First-principles data

With r2SCAN+rVV10, we obtain for Li2MgPd3In2 (space group R3m) an enthalpy of formation of -0.55 eV atom⁻¹. Calculations on EuB2O3F2 (space group P6_3cm) with r2SCAN+rVV10 yield an enthalpy of formation of -3.19 eV atom⁻¹. In experiments on CuAsS (Pnma), the formation enthalpy is -64.3 kJ/mol, or -0.222 eV per atom (at 298 K, by electromotive force measurements). Calculations on lautite (CuAsS) (space group Pnma) with DFT (r2SCAN) yield an enthalpy of formation of -0.24 eV atom⁻¹. Calculations on MnCu (space group Pmna) with DFT (r2SCAN) yield an enthalpy of formation of -0.08 eV atom⁻¹. With DFT (r2SCAN), we obtain for Rb3NaCoH6 (space group R-3m) an enthalpy of formation of -0.20 eV atom⁻¹. Calculations on Ti5MoSb2 (space group P4_2/mcm) with DFT (r2SCAN) yield an enthalpy of formation of -0.39 eV atom⁻¹. With HSE06+D3, we obtain for CsBiSc2Se6 (space group Cm) an enthalpy of formation of -1.32 eV atom⁻¹. Calculations on Li4Y2GaSi (space group Pmma) with DFT-PBE yield an enthalpy of formation of -0.37 eV atom⁻¹. Calculations on Ni5Zn3Al2 (space group P4/mmm) with DFT (r2SCAN) yield an enthalpy of formation of -0.42 eV atom⁻¹. Calculations on lithium magnesium nitride (space group F-43m) (nonmagnetic calculation) with DFT (r2SCAN) yield an enthalpy of formation of -0.78 eV atom⁻¹. Calculations on Li3Fe5O8 (space group C2/m) with r2SCAN+U yield an enthalpy of formation of -1.79 eV atom⁻¹. Experiment gives VI2 (CdI2 type, P-3m1) a formation enthalpy of -252 kJ/mol. With DFT (r2SCAN), we obtain for vanadium diiodide (space group Fd-3m) an enthalpy of formation of -0.86 eV atom⁻¹. With DFT (r2SCAN), we obtain for barium orthoborate (space group C2/c) an enthalpy of formation of -3.03 eV atom⁻¹. In experiments on NaOCN (R3m), the formation enthalpy is -405 kJ/mol (298.15 K, critically evaluated thermochemical data). Calculations on sodium cyanate (space group R3m) with DFT (r2SCAN) yield an enthalpy of formation of -1.04 eV atom⁻¹. With hybrid DFT (HSE06), we obtain for AgYTe2 (space group P-42_1m) an enthalpy of formation of -1.13 eV atom⁻¹. Calculations on GdIn3 (space group Pm-3m) with DFT (r2SCAN) yield an enthalpy of formation of -0.53 eV atom⁻¹. With hybrid DFT (HSE06), we obtain for LiCaAlP2 (space group Cmc2_1) an enthalpy of formation of -1.01 eV atom⁻¹. With DFT (r2SCAN), we obtain for Y2MnSi2 (space group Ibam) an enthalpy of formation of -0.62 eV atom⁻¹. With DFT (r2SCAN), we obtain for SrMnCuGe2 (space group I-4m2) an enthalpy of formation of -0.45 eV atom⁻¹. Calculations on Os2Al3 (space group I4/mmm) with r2SCAN+rVV10 yield an enthalpy of formation of -0.53 eV atom⁻¹. Calculations on GdRuPH (space group P4/nmm) with DFT (r2SCAN) yield an enthalpy of formation of -1.04 eV atom⁻¹. With DFT-PBE, we obtain for CsGa7 (space group R-3m) an enthalpy of formation of -0.12 eV atom⁻¹. Calculations on Gd2PdN2 (space group I4/mmm) with DFT-PBE yield an enthalpy of formation of -1.29 eV atom⁻¹. Calculations on ordered Cs0.5Li0.5Cl (space group C2/c) with r2SCAN+rVV10 yield an enthalpy of formation of -2.23 eV atom⁻¹.